Ca2PdAu in Fm-3m, +0.5% biaxial strain in the (110) plane by SOGGA -> calculated E_gap 0.00 eV
Rh₂Pt in P3̄m1 by HSE06 hybrid DFT -> calculated E_gap 0.00 eV
AgIn2 in Fm-3m, on the lattice of CuIn2 by DFT-LDA -> calculated E_gap 0.00 eV; vs experiment: unstrained AgIn2 (C16, I4/mcm): band gap 0 eV (a metal, no gap)
MgMnPt2 in Pmmm by HSE12 -> calculated E_gap 0.00 eV
Cu₂TlCsBr₃Cl in P1 by DFT (PBEsol) -> calculated E_gap 2.55 eV
AuLi in P213, on the lattice of AuZn by DFT-LDA -> calculated E_gap 0.00 eV
AgCu4Sn in F-43m by WC -> calculated E_gap 0.00 eV
Hg₃Cd₄MgSe₈ in P3m1, cell parameters taken from MgCd₄Hg₃S₈ by HSE06 hybrid DFT -> calculated E_gap 1.00 eV
Cu2AlGaSe4 in I-4 by DD-RSH-CAM -> calculated E_gap 2.30 eV; vs experiment: CuAl0.5Ga0.5Se2 (alloy): band gap 2.21 eV (single crystal, 10 K, from A exciton series, wavelength-modulated reflectivity)
Hg₂Cu₂La in Fmmm by HSE06 hybrid DFT -> calculated E_gap 0.00 eV
aluminium monoxycarbide (Al₂CO) in P4̄m2 by HSE06 hybrid DFT -> calculated E_gap 1.94 eV
RuZrHfN₃ in P3m1 by SCAN -> calculated E_gap 0.00 eV
beryllium dihydride (BeH₂) in I4̄2d by BEEF-vdW -> calculated E_gap 5.53 eV
Al₂NP in Pmn2₁, pressure: 3 GPa by MS2 -> calculated E_gap 0.64 eV
Cd3S2Te in Cmc21 by HSE06 hybrid DFT -> calculated E_gap 1.92 eV
TiSi₄C₅ in Imm2 by HSE06 hybrid DFT -> calculated E_gap 2.05 eV
Sn₅S₂Se₂Te in R3m, cell parameters taken from Pb₅S₂Se₂Te by HISS -> calculated E_gap 0.55 eV
ZnRbP in P6₃/mmc, cell parameters taken from KZnP by r2SCANh -> calculated E_gap 1.75 eV
AlMoNbTi in P4mm by HSE06 hybrid DFT -> calculated E_gap 0.00 eV
VSn2Se4Te2 in C2/m, on the lattice of VPt2Se4Te2 by HSE06 hybrid DFT -> calculated E_gap 0.00 eV
Cu₃Rh₂ in R3̄m, (0001)-plane biaxial strain: +1.5%, cell clamped out of plane by optB88-vdW -> calculated E_gap 0.00 eV
rubidium hexachlorotitanate(IV) (Rb₂TiCl₆) in P3̄m1 by CAM-B3LYP -> calculated E_gap 6.46 eV
ordered Sc₀.₅In₀.₅N in Cm by HSE06 hybrid DFT -> calculated E_gap 2.55 eV
SrCaI4 in Cmmm by HSE12+SOC -> calculated E_gap 4.77 eV
Ni2CuZn4 in I4/mmm by AM05 -> calculated E_gap 0.00 eV
PbSiGe₆ in I4̄ by HSE06 hybrid DFT (remark: doubtful) -> calculated E_gap 0.21 eV
RhNiZn2 in Fm-3m by r2SCAN+SOC -> calculated E_gap 0.00 eV
Bi₂Mg₂BaO₈ in R3̄ by GW (G0W0 from HSE06) -> calculated E_gap 3.28 eV
CoGe2 in Fm-3m by DFT-LDA -> calculated E_gap 0.00 eV; vs experiment: CoGe2 (phase not stated): band gap 0 eV (metallic, no gap)
ordered Ga₀.₂₅Al₀.₇₅N in Amm2, [100] axis strained by +2%, remaining dimensions unchanged by GW (G0W0 from HSE06) -> calculated E_gap 4.85 eV; vs experiment: Ga0.25Al0.75N (alloy, P63mc): band gap 5.2 eV (film, doped, 295 K, photoluminescence)
La₂Rb₂SSe₃ in P3m1 by evGW0@r2SCAN -> calculated E_gap 3.70 eV
FeMnNb₄Ta₄ in Cmmm, +1.6% [010] uniaxial strain by HSE06 hybrid DFT -> calculated E_gap 0.00 eV